Computed values

We ran r2SCAN on Au2In3Sn (R-3m) (R-3m order with 50% unlike pairs) and found that its enthalpy of formation is -0.26 eV per atom. When lead metaantimonate (PbSb₂O₆) (No. 162) (P = 3 GPa) is calculated with PBE, the static dielectric constant ε_0 is 15.0. We ran PBE0@PBE on a sheet of Mo₂SSe₃ (isotropic in-plane strain of +1.5%) and found that its calculated band gap is 2.49 eV. We ran PBE+D4 on carbon (C) (No. 227) (-1.5% biaxial (001) strain at constant perpendicular cell length) and found that its directional harmonic mean hole mass ⟨1/m_h*⟩⁻¹ is 0.339 m_0, its strain-induced change in total energy is 9.800 meV per atom and its average in-plane stress (σ_xx + σ_yy)/2 (tensile > 0) is -19.12 GPa. Experimentally, unstrained C (diamond, Fd-3m) has a hole mass of 1.1 m_e (300 K). We ran revTPSS on SrPbTi₂O₆ (No. 123) ((001) plane strained biaxially by +1.5%) and found that its strain-induced change in total energy is 5.404 meV per atom and its average in-plane stress (σ_xx + σ_yy)/2 (tensile > 0) is 5.109 GPa. We ran SevenNet-l3i5 (machine-learned potential) on YBiTeSe (No. 160) and found that its mean atomic volume is 30.4 Å^3/atom. We ran PBE on Fe2Ni (I4/mmm) (at 1.5 GPa) and found that its DOS near E_F (about ±0.2 eV) is 0.805 states/eV per atom, its avg. Fermi velocity v_F is 3.609 10⁵ m/s, its spin polarization around the Fermi energy is -35.50 % and its highest spin magnetic moment among all atomic sites is 2.528 μ_B. When VMn₅P₄ (No. 36) is calculated with PBE, the enthalpy of formation is -0.52 eV per atom. We ran LDA on TaNbN2 (P4/mmm) (remark: doubtful) and found that its DOS near E_F (about ±0.2 eV) is 0.457 states/eV per atom. When Na2TaAsO6 (R-3) is calculated with MACE-MPA-0 (machine-learned potential), the frequency of the lowest Γ-point optical mode (negative values denote imaginary frequencies) is 49.83 cm⁻¹. When Cd₅ZnS₆ (No. 8) is calculated with r2SCAN, the enthalpy of formation is -0.82 eV per atom. We ran SCAN on YAl₂N₃ (No. 156) and found that its mean atomic volume is 12.7 Å^3/atom. We ran PET-OMat-S (machine-learned potential) on HfGeSi (No. 22) (remark: without LO-TO splitting) and found that its highest-frequency Γ mode without LO–TO splitting is 317 cm⁻¹. When MgGa2P2 (R-3m) is calculated with PBE, the mean atomic volume is 19.8 Å^3/atom. When spinel tin(IV) nitride (P = 6 GPa) is calculated with PBEsol, the CBM effective mass is 0.12 m_0. We ran PBE on spinel MgGa2O4 (Fd-3m) (+2% biaxial strain in the (001) plane) and found that its mean atomic volume is 11.0 Å^3/atom. We ran optB88-vdW on Ta₂NbSe₂Te₄ (No. 8) (uniaxially strained by +0.75% along [001]) and found that its mean atomic volume is 26.4 Å^3/atom. When rock-salt calcium telluride is calculated with HSE06, the calculated band gap is 2.39 eV. In the lab, it shows an optical gap of 4.1 eV. We ran PBE on fluorite-type AuGa₂ and found that its mean atomic volume is 19.9 Å^3/atom. In experiments on it, the volume is 18.57 Å³/atom (diffraction). We ran PBE on MgCd₂S₂Se (No. 156) and found that its ρ_calc is 4.135 g/cm3, its mean NN distance is 2.550 Å, its lattice parameter a is 4.205 Å, its cell length c is 20.57 Å and its avg. NN distance at the Cd site (4 neighbors) is 2.590 Å. We ran PBEsol+SOC on a sheet of TiGePTe2 (+1% biaxial strain in its plane) and found that its DOS near E_F (about ±0.2 eV) is 0.452 states/eV per atom. We ran PBEsol on SnZrTi2O8 (Pmm2) and found that its mean atomic volume is 10.5 Å^3/atom. We ran PET-OMAD-S+D3(BJ) (machine-learned potential) on Hf3ZrO8 (Amm2) (+1.6% biaxial strain in the (100) plane, other dimensions held) and found that its strain-induced change in total energy is 6.882 meV per atom and its average in-plane stress (σ_xx + σ_yy)/2 (tensile > 0) is 6.117 GPa. We ran r²SCAN+D3(BJ) on Sb4SeTe5 (Cm) (at 2 GPa) and found that its lattice parameter a is 15.01 Å, its length of lattice vector b is 4.167 Å, its cell length c is 9.603 Å, its ρ_calc is 6.681 g/cm3, its mean NN distance is 2.811 Å and its minimum distance from Sb to its nearest neighbors is 2.630 Å. We ran PET-OMAD-S (machine-learned potential) on Au₃Bi₂ (No. 164) (remark: doubtful: it relaxed to a cell whose proportions differ from the given one's by over 8%) and found that its frequency of the lowest Γ-point optical mode (negative values denote imaginary frequencies) is 51.94 cm⁻¹. When Ge₃Si (No. 115) is calculated with GFN1-xTB (tight binding), the G_VRH is 36.80 GPa, the E_Hill is 94.43 GPa, the elastic modulus C11 is 127.0 GPa, the elastic modulus C12 is 38.28 GPa, the elastic modulus C13 is 54.04 GPa and the elastic modulus C33 is 106.6 GPa. We ran PET-OMat-S (machine-learned potential) on LiMnOS (No. 156) and found that its mean atomic volume is 13.0 Å^3/atom. We ran MACE-MPA-0 (machine-learned potential) on RuCo₁₁ (No. 25) ((001) plane strained biaxially by -1%) and found that its strain-induced change in total energy is 2.745 meV per atom and its average in-plane stress (σ_xx + σ_yy)/2 (tensile > 0) is -4.040 GPa. We ran optB88-vdW on W₃GeSi₅ (No. 8) (under +1.5% shear between [001] and [010]) (remark: doubtful) and found that its DOS near E_F (about ±0.2 eV) is 0.113 states/eV per atom. We ran PBEsol on iron (Fe) (No. 139) ((110) plane strained biaxially by -1.2%) and found that its DOS near E_F (about ±0.4 eV) is 1.354 states/eV per atom, its highest spin magnetic moment among all atomic sites is 1.171 μ_B, its strain-induced change in total energy is 3.431 meV per atom and its average in-plane stress (σ_xx + σ_yy)/2 (tensile > 0) is -3.829 GPa. As measured, unstrained Fe (γ, Fm-3m) has an ordered moment of 0.7 μB (for Fe, neutron diffraction). We ran PBE on D022 titanium trialuminide and found that its DOS near E_F (about ±0.2 eV) is 0.433 states/eV per atom and its avg. Fermi velocity v_F is 4.639 10⁵ m/s. We ran PBE+U on CoFe₂VO₆ (No. 2) and found that its mean atomic volume is 10.2 Å^3/atom.